First-principles data

Mn3FePd3Ni (Imm2), -3% axial strain in the [100] direction
functional: PBEsol
remark: not the ground state
volume: 13.3 Å³/atom

Ta3VO10 (Pm)
functional: TPSS
remark: doubtful
mean electron mass: 1.50 m_e

boron arsenide (P-6m2)
functional: r2SCAN+rVV10
elastic constant C33: 23.45 GPa
elastic constant C44: 4.96 GPa
Poisson's ratio (Hill average): 0.235
experiment: BAs (cubic, F-43m): Poisson's ratio = 0.22

Mn3S4 (Fd-3m)
functional: HSE06
remark: not the ground state
calculated band gap: 0.00 eV

WSeTe, ultrathin sheet, +0.5% in-plane biaxial strain
functional: Stillinger-Weber (force field)
remark: without LO-TO splitting
top optical phonon: 343 cm-1

TiTaRu2 (Fm-3m), lattice parameters set to TiTaMo2 values
functional: revPBE
mean Fermi velocity: 3.035 10⁵ m/s

PbGe3Se4 (Pm), (001) in-plane biaxial strain of +3%, no out-of-plane cell relaxation
functional: B3LYP
calculated smallest direct gap: 2.009 eV

In3BP4 (P-43m)
functional: GFN1-xTB (tight binding)
shear modulus (Hill average): 25.99 GPa
Young's modulus (Hill average): 70.27 GPa
elastic constant C11: 105.0 GPa
elastic constant C12: 66.28 GPa
elastic constant C44: 31.63 GPa
Poisson's ratio (Hill average): 0.352

MnBi2S4, ultrathin sheet
functional: PBEsol
ionization energy: 5.46 eV

CaCdZn10 (P6/mmm), +1.2% uniaxial strain along [11-20]
functional: MACE-MPA-0 (machine-learned potential)
volume: 17.5 Å³/atom

GeHf2O6 (C222), (100) in-plane biaxial strain of -2%
functional: PBE
remark: doubtful
mean distance to the nearest neighbour: 1.847 Å
shortest distance from Ge to its first shell of neighbours: 1.762 Å
longest distance from Ge to its first shell of neighbours: 1.762 Å

SnGe3 (Cm), under +1.5% shear between [001] and [100]
functional: PBEsol
mean distance to the nearest neighbour: 2.502 Å
shortest distance from Ge to its first shell of neighbours: 2.450 Å
longest distance from Ge to its first shell of neighbours: 2.651 Å

FePtPdNi (Pmm2)
functional: EAM (force field)
remark: without LO-TO splitting
top optical phonon: 246 cm-1

RuNiAl2 (P4/mmm), +1.6% strain along [001], no Poisson relaxation
functional: PBE
calculated band gap: 0.00 eV

Ag3SCl (R3)
functional: vdW-DF-cx
lowest optical phonon at the zone centre (negative if imaginary): 59.24 cm⁻¹

CsP4F13 (I-4), -1.5% axial strain in the [001] direction
functional: SevenNet-l3i5 (machine-learned potential)
volume: 17.6 Å³/atom

B2 LaMg
functional: MS2
density of states within about 0.2 eV of the Fermi level: 1.041 states/eV per atom
mean Fermi velocity: 3.533 10⁵ m/s

TiPtSi (Pnma), lattice parameters set to TiNiSi values
functional: WC
density of states within about 0.4 eV of the Fermi level: 0.345 states/eV per atom

K2NiO2 (I4/mmm), (001) in-plane biaxial strain of -3%, no out-of-plane cell relaxation
functional: PBE+U
largest spin moment on one atom: 1.588 μB

Cu2HgSnS4 (Pmn21)
functional: PBE+D3
remark: doubtful: it includes the strain energy of another functional's geometry
energy relative to the I-42m structure: 6.23 meV/atom

Sr2HfPbO6 (I4/m)
functional: AM05
calculated band gap: 2.04 eV

A15 Ti3Ir (Pm-3n)
functional: PBEsol
volume: 15.2 Å³/atom
experiment: volume = 15.64 Å³/atom (diffraction)

cubic BTO (Pm-3m), (001) in-plane biaxial strain of +1%
functional: rigid-ion Morse (force field)
volume: 12.9 Å³/atom
experiment: unstrained BaTiO3 (Pm-3m): volume = 12.86 Å³/atom (diffraction)

SiO2 (P6222)
functional: HSE06@PBE
calculated band gap: 7.45 eV
experiment: SiO2 (phase not stated): band gap = 9.1 eV (298 K)

ZrTiCo2Sb2 (P-4m2)
functional: LDA
energy of formation: -0.73 eV/atom

yttrium niobate (P-4m2)
functional: PBE
remark: doubtful
hole mass (harmonic mean over directions): 1.405 m_e

CrZrCN (R3m)
functional: PBEsol
remark: not the ground state
net moment: 0.54 μB/atom

BaSrHfSnO6 (Pmmm), +1.6% strain along [010], no Poisson relaxation
functional: PBEsol
calculated band gap: 3.22 eV

BaZrNi10 (P6/mmm), (0001) in-plane biaxial strain of -2%
functional: PBE
net moment: 0.25 μB/atom

Ta2Cr3CN4 (P3m1)
functional: PBE
density of states within about 0.2 eV of the Fermi level: 0.504 states/eV per atom
spin polarisation near the Fermi level: 30.72 %
largest spin moment on one atom: 0.534 μB

PbTiSb2 (R3m), -3.6% strain along [0001], no Poisson relaxation
functional: PBE
mean distance to the nearest neighbour: 2.731 Å
shortest distance from Sb to its first shell of neighbours: 2.598 Å
longest distance from Sb to its first shell of neighbours: 2.714 Å

GaAlN2 (P3m1), (0001) in-plane biaxial strain of +2%
functional: PBE
remark: without LO-TO splitting
top optical phonon: 736 cm-1